First-principles data

RPA predicts that fluorite-type AuGa₂ (geometry: r2SCAN) has a B0 of 88 GPa.
HSEsol gives LaB₆ (Pm3̄m, no. 221) a B0 of 187 GPa. In the lab, it shows a bulk modulus of 170 GPa (single crystal, 200 K, ultrasonic).
r2SCAN+U, Reuss's bound at 300 K predicts that dwornikite (NiSO₄·H₂O) has a B0 of 60 GPa. Measurements on it find a bulk modulus of 60 GPa (monoclinic kieserite type (alpha), high-pressure crystallography).
revTPSS gives Ti₂GeC MAX phase a B0 of 168 GPa. Measurements on it find a bulk modulus of 211 GPa (MAX phase).
AM05 predicts that akimotoite (MgSiO3) (R-3) has a B0 of 196 GPa. In the lab, it shows a bulk modulus of 210 GPa (akimotoite, isothermal, from P-V-T fit).
RPA gives rutile TiO₂ (geometry: r2SCAN) a B0 of 227 GPa. In experiments on it, the bulk modulus is 206 GPa (rutile).
optB88-vdW predicts that rock-salt AgBr (Fm-3m) has a B0 of 45 GPa. When AgBr (Fm-3m) is measured, the bulk modulus is 40.8 GPa (single crystal, 298 K, from single-crystal elastic constants).
rev-vdW-DF2 predicts that Ni3Sn4 (C2/m) has a B0 of 103 GPa.
RPBE gives AuIn₂ (Fm3̄m, no. 225) a B0 of 45 GPa.
r2SCANh predicts that rock-salt AgCl (Fm-3m) has a B0 of 50 GPa. Experimentally, it has a bulk modulus of 43.4 GPa (295 K, derived from single-crystal elastic constants).
optB86b-vdW predicts that cubic RbBH4 (F-43m) has a B0 of 15 GPa. As measured, RbBH4 (Fm-3m) has a bulk modulus of 14.5 GPa.
optB86b-vdW gives aragonite-type SrCO₃ a B0 of 64 GPa. Experimentally, it has a bulk modulus of 62 GPa (powder, high-pressure X-ray diffraction).
SCAN predicts that alpha-Mn₂SiO₄ has a B0 of 132 GPa. Measurements on it find a bulk modulus of 128 GPa (300 K, isothermal, isotropic average).
HSE06+D3 predicts that B2 LaAg has a B0 of 59 GPa. When it is measured, the bulk modulus is 48.9 GPa (270 K, from measured elastic constants).
B3LYP, Reuss's bound, as under hydrostatic pressure gives beta-FeB (Pnma) a B0 of 137 GPa. In experiments on FeB (Pnma), the bulk modulus is 248 GPa (powder, X-ray diffraction in a diamond anvil cell to 24 GPa).
r2SCAN0 gives CsSCN (Pnma, no. 62) a B0 of 14 GPa. Experimentally, it has a bulk modulus of 13.2 GPa (adiabatic).
rVV10 gives Be₂C (Fm3̄m, no. 225) a B0 of 199 GPa.
LDA gives Tl (P63/mmc) a B0 of 44 GPa. When Tl (P63/mmc) is measured, the bulk modulus is 35.9 GPa (300 K).
PBEsol, Reuss's bound, as under hydrostatic pressure gives siderite (FeCO₃) (R3̄c, no. 167) a B0 of 116 GPa. Experimentally, it has a bulk modulus of 117 GPa.
revPBE+D3 gives CaB₃O₃(OH)₅·4H₂O (P2₁/c, no. 14) a B0 of 30 GPa.
r2SCAN+D3 gives gillespite I (BaFeSi₄O₁₀) (remark: D3 may have made this false) a B0 of 92 GPa. Experiment gives it a bulk modulus of 62 GPa (gillespite I (tetragonal), single crystal, isothermal, static compression).
BEEF-vdW gives half-Heusler TiNiSn a B0 of 119 GPa. Measurements on TiNiSn (F-43m) find a bulk modulus of 124.9 GPa.
PET-OMAD, Reuss's bound at 300 K, on a structure that the potential relaxed and DFT didn't gives YAG (Y₃Al₅O₁₂) a B0 of 170 GPa. As measured, it has a bulk modulus of 186 GPa (garnet).
vdW-DF3-opt2, Reuss's bound, as under hydrostatic pressure predicts that Ba2YCu3O7 (Pmmm) has a B0 of 121 GPa. As measured, it has a bulk modulus of 70.8 GPa (295 K, bulk YBCO with microcracks).